DFT results

When Ga<sub>2</sub>Si<sub>2</sub>O<sub>7</sub> (space group C2/c) is calculated with r2SCAN, the compression modulus is 129 GPa.

When SrH<sub>4</sub>P<sub>2</sub>O<sub>6</sub> (space group P-1) is calculated with HSE06+D3, the enthalpy of formation is -1.89 eV atom⁻¹.

We ran HSE06, with r2SCAN's spin-orbit correction on Li<sub>2</sub>CdSiS<sub>4</sub> (space group Pmn2<sub>1</sub>) and found that its calculated cell absorber E<sub>g</sub> is 3.87 eV. Experimentally, it has a band gap of 3.76 eV.

We ran r2SCAN+U on CrTiO<sub>4</sub> (space group I4<sub>1</sub>md) and found that its max. atomic moment is 1.85 μ_B, its spontaneous magnetization is 0.39 T, its modulus of the electron spin polarization P(E<sub>F</sub>) is 100 % and its FM stabilisation energy against the most favourable competing order is 24 meV per magnetic atom.